Calculated properties

AlGaAs2 (space group P1), neutral V_Al center (site 2 of 3), calculated in a cell of 24 atoms by LDA => theoretical widest gap near the Fermi level 0.702 eV, theoretical gap between filled and empty levels 0.000 eV
HfW2TiO8 (space group P2/m) by PBEsol => density of states within about 0.4 eV of the Fermi level 0.525 states/eV per atom
rhombohedral molybdenum disulfide by PET-OMAD-S+D3(BJ) (machine-learned potential) => volume 16.2 Å³/atom [measured: volume = 17.68 Å³/atom (diffraction)]
corundum-type indium oxide(0001) surface, 4.8 Å thick layer by HSE06@PBE => ionization potential 6.75 eV [measured: In2O3 (Ia-3): ionisation energy = 8.15 eV]
SnHfS2Se2 (space group P3m1), Ga_Sn center, substitution level 1/4 by rev-vdW-DF2 (remark: doubtful: the moment doesn't fit the electron count, so bands are partly filled on this k-mesh) => net spin moment of the cell 0.779 μB, largest spin moment on one atom 0.073 μB
NiCoGeSi3(11-20) surface (space group R3m), 3.9 Å thick layer by r²SCAN+SOC => theoretical band gap 0.00 eV
SnGeSi2O8 (space group P1) by PBE => volume 15.1 Å³/atom
TaZrC2 (space group P4/mmm), neutral V_Zr center, calculated in a cell of 32 atoms by PBE => mean outward shift of the defect site's first shell of neighbours 0.028 Å, largest shift of a host atom 0.050 Å